{"formula": "monoclinic tungstic oxide", "sg": "P2_1/c", "case": "+2% uniaxial deformation along [100], cell otherwise fixed", "xc": "PBE", "electron effective mass [m0]": 0.38, "measured": "unstrained WO3 (P21/c): electron mass 0.9 m_e (298 K, approximate value)"}
{"formula": "Rb2GeS3", "sg": "C2/m", "xc": "PBE0@PBE", "calculated E_g^dir [eV]": 4.113}
{"formula": "TbPrNi2Zn", "sg": "C2/m", "xc": "PBE", "lattice parameter along the a axis [angstrom]": 7.812, "unit-cell edge length b [angstrom]": 7.576, "unit-cell edge length c [angstrom]": 7.112, "conventional-cell β [degrees]": 106.1}
{"formula": "Cu2InGaO4", "sg": "P-3m1", "case": "shear strain of +3% between the [11-20] and [1-100] directions", "xc": "PBEsol", "calculated E_g^dir [eV]": 0.968}
{"formula": "RuCoPt2Si8", "sg": "P2/m", "case": "under 2.5 GPa", "xc": "PBEsol", "near-Fermi-level density of states (DOS, window half-width ≈ 0.4 eV) [states/eV per atom]": 0.286}
{"formula": "Hf4TiC5", "sg": "R-3m", "xc": "SevenNet-l3i5 (machine-learned potential)", "minimum optical phonon frequency ω_min at the Γ point (imaginary modes negative) [1/cm]": 78.00}
{"formula": "CrTiHfN3", "sg": "I4mm", "case": "shear strain of +6.75% between the [110] and [001] directions", "xc": "r2SCAN", "near-Fermi-level density of states (DOS, window half-width ≈ 0.2 eV) [states/eV per atom]": 0.360, "spin polarization around the Fermi energy [%]": 0.06, "maximum atom-resolved spin moment [μB]": 2.695}
{"formula": "Ti4CrN5", "sg": "I4/m", "xc": "LDA", "net magnetization [μ_B/atom]": 0.17}
{"formula": "AlB3P4", "sg": "Imm2", "xc": "PET-MAD-S 1.6+D3(BJ) (machine-learned potential)", "remark": "doubtful: it relaxed to a cell whose proportions differ from the given one's by over 8%", "volume per atom [Å³ per atom]": 18.8}
{"formula": "calcite-type ScBO3", "sg": "R-3c", "case": "+2.4% shear strain between [0001] and [1-100]", "xc": "SCAN", "remark": "doubtful", "electron effective mass [m0]": 1.40}
{"formula": "CuCdS2", "sg": "C2/m", "xc": "WC", "formation enthalpy [eV/atom]": -0.31}
{"formula": "V2SSe3", "sg": "P3m1", "xc": "PBE+D3(BJ)", "formation enthalpy [eV/atom]": -0.76}
{"formula": "KAlHf2O6", "sg": "P4/mmm", "xc": "MS2", "calculated E_g [eV]": 0.23}
{"formula": "GaP", "sg": "R-3m", "xc": "GFN1-xTB (tight binding)", "G_Hill [GPa]": 33.26, "VRH Young's modulus [GPa]": 84.13, "E − E_WZ [meV atom⁻¹]": 143.4, "VRH Poisson's ratio": 0.265, "Vickers hardness predicted by an empirical model [GPa]": 5.022, "polycrystalline longitudinal sound velocity [km s⁻¹]": 5.412, "measured": "GaP (F-43m): shear modulus 55.3 GPa (isotropic average of measured elastic constants), Young's modulus 140 GPa, Poisson's ratio 0.305 (298 K), nanoindentation hardness 11 GPa (Berkovich tip), longitudinal speed of sound 6.32 km/s (298 K)"}
{"formula": "Li5InP", "sg": "P4/mmm", "xc": "PBE", "ρ_calc [g/cm^3]": 2.413, "mean NN distance [angstrom]": 2.621, "lattice parameter along the a axis [angstrom]": 4.236, "unit-cell edge length c [angstrom]": 6.921, "average first-shell bond length around the Li site [angstrom]": 2.806}
{"formula": "HgZnS2", "sg": "Cm", "case": "-1.5% biaxial strain in the (010) plane", "xc": "PBEsol", "volume per atom [Å³ per atom]": 21.9}
{"formula": "ScB3N4", "sg": "Pmm2", "xc": "rev-vdW-DF2", "volume per atom [Å³ per atom]": 9.5}
{"formula": "SiGe", "sg": "P-3m1", "case": "lattice parameters set to SiSn values", "xc": "PET-MAD-S 1.6 (machine-learned potential)", "G_Hill [GPa]": 37.69, "VRH Young's modulus [GPa]": 77.19, "elastic tensor component C11 [GPa]": 86.62, "elastic tensor component C12 [GPa]": 8.22, "elastic tensor component C13 [GPa]": -2.87, "elastic tensor component C33 [GPa]": 68.50}
{"formula": "CdZnSi2O6", "sg": "R3", "xc": "PBE", "volume per atom [Å³ per atom]": 10.7}
{"formula": "4H-zinc(II) sulfide", "sg": "P6_3mc", "case": "biaxial ε_∥ = -0.8%, (0001) plane", "xc": "HSE06@PBE", "calculated E_g [eV]": 3.45, "measured": "unstrained ZnS (4H, P63mc): band gap 3.85 eV"}
{"formula": "AuCuBr2", "sg": "R3m", "case": "under 1.5 GPa", "xc": "PBE", "volume per atom [Å³ per atom]": 25.4}
{"formula": "titanium monosilicide", "sg": "Cmmm", "case": "biaxial ε_∥ = +1.5%, (001) plane", "xc": "LDA", "minimum optical phonon frequency ω_min at the Γ point (imaginary modes negative) [1/cm]": 147.4}
{"formula": "Cs5LiS6", "sg": "Amm2", "xc": "PBE", "formation enthalpy [eV/atom]": -0.88}
{"formula": "NaLiCu2O4", "sg": "P-1", "xc": "PBE+D3(BJ)", "remark": "doubtful", "harmonic average of the effective mass of holes over crystal directions [m0]": 2.966}